[LDA] monoclinic Sn2Ge2SSe3 (Pm), 2D form, 1 layer (remark: doubtful): electron affinity χ = 4.22 eV
[PW91] HfSSe (P3m1), sheet, 4 layers (remark: doubtful): electron affinity χ = 5.12 eV
[r2SCAN] NaLi3Ta4O12 (R32): theoretical density = 7.297 g/cm^3, mean NN distance = 1.999 angstrom, unit cell dimension a = 5.260 angstrom, c-axis length = 27.34 angstrom, average bond length from Li to its 3 closest atoms = 2.041 angstrom, average bond length from Na to its 3 closest atoms = 2.224 angstrom
[HSE06@PBE] trigonal plumbous bromide (P3m1), 2D form, 1 layer: calculated Eg = 3.60 eV [observed: bulk PbBr2 (Pnma): band gap 4.1 eV (8 K, two-photon excitation spectroscopy)]
[r2SCAN] MgZnO2 (P3m1), (11-20) surface, 9.8 Å film: mean NN distance = 1.925 angstrom, vertical distance between the film's topmost and bottommost nuclei = 8.187 angstrom, minimum interatomic distance = 1.865 angstrom
[PET-OMat-S (machine-learned potential)] IrCoSi2 (P21) (remark: without LO-TO splitting): highest phonon wavenumber at q = 0 (without LO–TO splitting) = 413 cm-1
[PBEsol] ZrTiC2 (R-3m), W substituting for Ti, 25% W: D(E) averaged from about 0.4 eV below to about 0.4 eV above EF = 0.261 states/eV per atom
[r2SCAN] MnP-type chromium(III) phosphide, (100) face, 10.6 Å film (remark: doubtful): work function φ = 4.97 eV